DFT results

Ag2PbBiI in P3m1 by rev-vdW-DF2 => E_form -0.04 eV per atom
Ta₂Sb in P6₃/mmc by DFT-PBE => E_form 0.26 eV per atom
ordered PbHf₀.₅Zr₀.₅O₃ in P4/mmm by DFT-PBE => E_form -2.45 eV per atom
NbHf₃N₂ in Amm2 by MACE-MPA-0 (machine-learned potential) => E_form -1.21 eV per atom
BeZnSeTe in P3m1 by PBE+D3(BJ) => E_form -0.50 eV per atom
ordered SnS₀.₂₅Se₀.₅Te₀.₂₅ in C2/m by PET-OMAD-S (machine-learned potential) => E_form -0.40 eV per atom
Al₅NP₂As₂ in R3m by DFT-r2SCAN => E_form -0.62 eV per atom
Al₂YScN₄ in P4̄2m by DFT-PBE => E_form -1.34 eV per atom
GaAgSe₂ in P3m1 by DFT-PBEsol => E_form -0.28 eV per atom; vs observed: GaAgSe2 (I-42d): formation enthalpy = -239.4 kJ/mol (298 K, EMF)
In₂BP₂As in Imm2 by PET-OMAD-S (machine-learned potential) => E_form -0.07 eV per atom
cubic Ag₃PO₄ by rSCAN (remark: doubtful: it includes the strain energy of another functional's geometry) => E_form -1.26 eV per atom; vs observed: formation enthalpy = -988.31 kJ/mol
SiC in P3m1 by DFT-r2SCAN => E_form -0.36 eV per atom; vs observed: SiC (F-43m): formation enthalpy = -73.1 kJ/mol (give or take 0.033, at 298 K)
Bi2Ga2AlN5 in I-4m2 by DFT-r2SCAN => E_form 0.01 eV per atom
Zr2Se3Te in P-3m1 by DFT (LDA) => E_form -1.29 eV per atom
ordered TaW₀.₅Mo₀.₅S₄ in Pmm2 by DFT (LDA) (remark: doubtful: it includes the strain energy of another functional's geometry) => E_form -1.14 eV per atom
Ni₃CoGeSi₃ in Pm by DFT (LDA) => E_form -0.48 eV per atom
Mn₃CrTe₄ in C2/m by MACE-MPA-0 (machine-learned potential) => E_form -0.13 eV per atom
ordered Zr₀.₅Ti₀.₅As in P3m1, P3m1 ordering, 32% unlike pairs by BLYP => E_form -0.99 eV per atom
Nb₂O₅ in Pbam by DFT (LDA) (remark: doubtful: it includes the strain energy of another functional's geometry) => E_form -2.92 eV per atom; vs observed: Nb2O5 (phase not stated): formation enthalpy = -462.96 kcal/mol (298 K)
NiTi₂ZrSi₄ in Pmm2 by DFT (LDA) => E_form -0.54 eV per atom
PdNi₃GeSi₃ in Pm by DFT-PBEsol => E_form -0.52 eV per atom
Co₂OSeI₂ in P4mm by DFT (LDA) (remark: doubtful: it includes the strain energy of another functional's geometry) => E_form -0.48 eV per atom
tetragonal HfO₂ by SCAN (remark: doubtful: it includes the strain energy of another functional's geometry) => E_form -3.87 eV per atom; vs observed: HfO2 (P21/c): formation enthalpy = -3.955 eV/atom (298 K, Barin thermochemical tables)
GaYScN₃ in Cm by DFT-r2SCAN (remark: doubtful: it includes the strain energy of another functional's geometry) => E_form -1.38 eV per atom